Simulation summary

Zr2CN (Pmmn); r2SCAN meta-GGA; volume: 13 Å³/atom
Ti3Ir2NiAl3 (P-62m, #189); DFT-LDA; volume: 14 Å³/atom
Sc2Cd (P63/mmc, #194); SevenNet-l3i5 (machine-learned potential); volume: 23 Å³/atom
Li3NbS3Te (R3m), -1% biaxial strain in the (0001) plane; PET-OMat-S (machine-learned potential); volume: 29 Å³/atom
RuMo5Al2 (P-4m2, #115); r2SCAN+D3(BJ)+SOC; volume: 15 Å³/atom
Mg2Zn4SSe2Te3 (Pm, #6); DFT (PBEsol); volume: 26 Å³/atom
Ta2NbRu6Pt3 (C2/m, #12), pressurized to 6 GPa; HSE06 hybrid DFT; volume: 14 Å³/atom
NaCu2AsTe4 (I-42m, #121); PET-OMat-S (machine-learned potential); volume: 30 Å³/atom
AlGaSSe2 (Cc, #9); r2SCAN meta-GGA; volume: 28 Å³/atom
NaKAuP (Ama2, #40); r2SCAN meta-GGA; volume: 25 Å³/atom
Cd2Hg2ZnS5 (R3m, #160); Stillinger-Weber (force field); volume: 24 Å³/atom
Tl4Au4Se2TeS (Imm2, #44); HISS; volume: 30 Å³/atom
CsRbCl2 (P4/mmm, #123); r2SCAN meta-GGA; volume: 33 Å³/atom
MnNiIrPt (Pmmm, #47); r2SCAN meta-GGA; volume: 13 Å³/atom
HfZrCB (P4/mmm, #123); OFR2; volume: 13 Å³/atom
CoPt5Ni2 (I4/mmm); PET-OMat-S (machine-learned potential); volume: 14 Å³/atom
RhAsSe (P213); r2SCAN meta-GGA; volume: 18 Å³/atom
Fe4AsP3Te4 (P1); HSE06 hybrid DFT; volume: 17 Å³/atom
La4Se3O4 (Amm2, #38); PBEsol0; volume: 20 Å³/atom; vs observed: volume = 21.02 Å³/atom (298 K, diffraction)
ReNCl4 (I4), at 6 GPa; rVV10; volume: 19 Å³/atom
SrCu5 (F-43m, #216); r2SCAN+SOC; volume: 15 Å³/atom; vs observed: SrCu5 (P6/mmm): volume = 16.21 Å³/atom (diffraction)
LaYAl2 (P4/mmm, #123); HISS; volume: 25 Å³/atom
ZrS2 (R-3m); r2SCAN+D3(BJ); volume: 23 Å³/atom
Ti2VPd (P42/mmc, #131); HSE06 hybrid DFT; volume: 15 Å³/atom
Cs2SeF2Cl4 (I4/mmm, #139); DFT-LDA; volume: 24 Å³/atom
CdIn2GeAs4 (I-42m, #121); DFT (PBEsol); volume: 27 Å³/atom
RbMgAsBrCl5 (P1, #1); DFT (PBEsol); volume: 30 Å³/atom
Ti2PdSb3 (P-4m2, #115); OFR2; volume: 20 Å³/atom
Al7P5Sb2 (R3m, #160); DFT (PBEsol); volume: 23 Å³/atom
K2Ag2ThS4 (C2/m, #12), -1.6% [100] uniaxial strain; DFT (PBEsol); volume: 24 Å³/atom
ScInS2 (R3m, #160); PET-OMAD-S (machine-learned potential); volume: 22 Å³/atom
In4AlPAs4 (Imm2), at 4.5 GPa; r2SCAN+rVV10; volume: 25 Å³/atom